Calculated properties

At the r²SCAN+D3(BJ)-ATM level, a neutral Cu interstitial in ordered CdS<sub>0.2</sub>Se<sub>0.8</sub> (#82) (30 atoms/cell) shows a computed largest gap near E<sub>F</sub> of 0.823 eV and a computed highest occupied to lowest unoccupied eigenvalue gap of 0.000 eV.
According to PBEsol, NaTmS2O8 (P21/m) has a shortest interatomic distance d<sub>min</sub> of 1.457 Å.
At the SevenNet-l3i5 (machine-learned potential) level, a neutral vacancy on the Au sublattice (site 2 of 2) in AuBiO<sub>2</sub> (gold bismuth oxide) (#12) (supercell size: 32 atoms, reference: pure elements) shows an E<sub>form</sub> of -0.50 eV.
At the PET-OMat-S (machine-learned potential) level, Ba2Mg6In (C2/m) shows a lowest optical phonon frequency at Γ (imaginary shown as negative) of 47.75 cm⁻¹.
According to PBEsol, the (100) surface of FeO<sub>6</sub>Sb<sub>2</sub> (#136) (d<sub>slab</sub> = 7.0 Å) (remark: doubtful) has a spin polarisation in the vicinity of the Fermi level of -51.62 %.
According to PBEsol, Br incorporated on the N sublattice in hexagonal β-CCuNS (1-in-8 replacement) (remark: doubtful: the cell isn't fully relaxed) has a computed largest gap near E<sub>F</sub> of 0.932 eV and a computed highest occupied to lowest unoccupied eigenvalue gap of 0.932 eV. Measurements on undoped CCuNS (P63mc) find a band gap of 3.6 eV.
At the SevenNet-0 (machine-learned potential) level, MgZn<sub>2</sub>F<sub>6</sub> (magnesium zinc fluoride) (#162) shows an elastic stiffness coefficient c<sub>44</sub> of 48.36 GPa, a Poisson's ratio (Voigt–Reuss–Hill average) of 0.316, a polycrystalline longitudinal sound velocity of 5.789 km/s, a transverse wave speed c<sub>T</sub> in a polycrystalline solid of 3.002 km/s and a Debye temperature from elastic constants of 441.1 K.
According to HISS+SOC, the (11-20) surface of Mg<sub>2</sub>Pb<sub>3</sub>S<sub>3</sub>Se<sub>2</sub> (#160) (d<sub>slab</sub> = 8.1 Å) (remark: doubtful: the cells may differ in a second way, such as a distortion that only some of them made, so their differences needn't come from the stated change) has a computed bandgap energy of 2.45 eV.
At the r²SCAN level, the (11-20) surface of Zr2GaN (R3m) (6.4 Å film) shows a ⟨d<sub>NN</sub>⟩ of 2.241 Å, a geometric slab thickness excluding atomic radii of 4.865 Å and a shortest interatomic distance d<sub>min</sub> of 2.075 Å.
According to MACE-MPA-0 (machine-learned potential), FeCo<sub>2</sub>Si<sub>2</sub> (iron cobalt silicide) (#51) has a maximum phonon frequency at Γ (simulation cell) of 395.3 cm⁻¹.
According to PBEsol, intermetallic AuCu<sub>3</sub>Sn<sub>4</sub> (#164) has a D(E) averaged from about 0.4 eV below to about 0.4 eV above E<sub>F</sub> of 0.336 states/eV per atom.
According to HSE06, a neutral vanadium antisite on the Mn site in manganese(II) pyrovanadate (#2) (66 atoms/cell) has a computed highest occupied to lowest unoccupied eigenvalue gap of 1.090 eV, a net spin magnetization integrated over the cell of 58 μB and a maximum local spin moment of 4.329 μB.
According to SOGGA, BaSrSnTe<sub>3</sub> (barium strontium tin telluride) (#5) (remark: doubtful: it includes the strain energy of another functional's geometry) has a formation energy from the elements of -1.17 eV per atom.
According to SevenNet-0 (machine-learned potential), intermetallic MgIn<sub>6</sub>Sn<sub>2</sub> (#164) (remark: doubtful: it relaxed to a cell whose proportions differ from the given one's by over 8%; without LO-TO splitting) has a highest-frequency Γ mode without LO–TO splitting of 144 cm⁻¹.
According to sX-LDA, the (100) surface of Na2CN2 (C2/m) (7.1 Å film) (remark: doubtful: it includes the strain energy of another functional's geometry) has a γ<sub>surf</sub> of 0.73 J m-2.
According to LDA, the (100) surface of AsCaHMn (#129) (d<sub>slab</sub> = 3.8 Å) (remark: doubtful: it includes the strain energy of another functional's geometry) has a γ<sub>surf</sub> of 1.39 J m-2.